{"formula": "NaCu3F7", "sg": "C2/c", "measured": "volume 12.06 Å³/atom (diffraction)", "xc": "r²SCAN", "cell volume per atom [Å^3/atom]": 11.9}
{"formula": "RaPb2(CO3)2F2", "sg": "R-3m", "xc": "r2SCAN+rVV10", "cell volume per atom [Å^3/atom]": 14.0}
{"formula": "AgInAlSe4", "sg": "I-4", "xc": "r2SCAN+rVV10", "cell volume per atom [Å^3/atom]": 26.1}
{"formula": "CaLa5", "sg": "P-62m", "xc": "r²SCAN", "cell volume per atom [Å^3/atom]": 38.7}
{"formula": "RaFe2I8", "sg": "P-1", "xc": "r2SCAN+U+rVV10", "cell volume per atom [Å^3/atom]": 44.5}
{"formula": "Mg8NiPt2", "sg": "Immm", "xc": "r²SCAN", "cell volume per atom [Å^3/atom]": 17.9}
{"formula": "C16H12N8PdPtS4", "sg": "C2/m", "measured": "volume 14.33 Å³/atom (298 K, diffraction)", "xc": "r2SCAN+rVV10", "cell volume per atom [Å^3/atom]": 13.6}
{"formula": "Ca3MoN3", "sg": "P6_3/m", "xc": "r²SCAN", "cell volume per atom [Å^3/atom]": 17.6}
{"formula": "CaMg2Pt2", "sg": "I4/mmm", "xc": "r²SCAN", "cell volume per atom [Å^3/atom]": 20.5}
{"formula": "SrLa4Au5", "sg": "P4/mmm", "xc": "r²SCAN", "cell volume per atom [Å^3/atom]": 27.1}
{"formula": "ordered Ba3PtBr1.5Cl0.5", "sg": "C2/m", "xc": "r2SCAN+rVV10", "cell volume per atom [Å^3/atom]": 35.6}
{"formula": "K2CeSc2S6", "sg": "C2/m", "xc": "r2SCAN+rVV10", "cell volume per atom [Å^3/atom]": 25.8}
{"formula": "Mg4Au2Sn", "sg": "R-3m", "xc": "r²SCAN", "cell volume per atom [Å^3/atom]": 20.9}
{"formula": "ordered Cd0.5Zn0.5NiF4", "sg": "Cmmm", "xc": "r2SCAN+U", "cell volume per atom [Å^3/atom]": 12.2}
{"formula": "Zr4MnZn3", "sg": "P4/mmm", "xc": "r²SCAN", "cell volume per atom [Å^3/atom]": 18.5}
{"formula": "SrNi2BiSb", "sg": "P21/m", "xc": "r²SCAN", "cell volume per atom [Å^3/atom]": 21.6}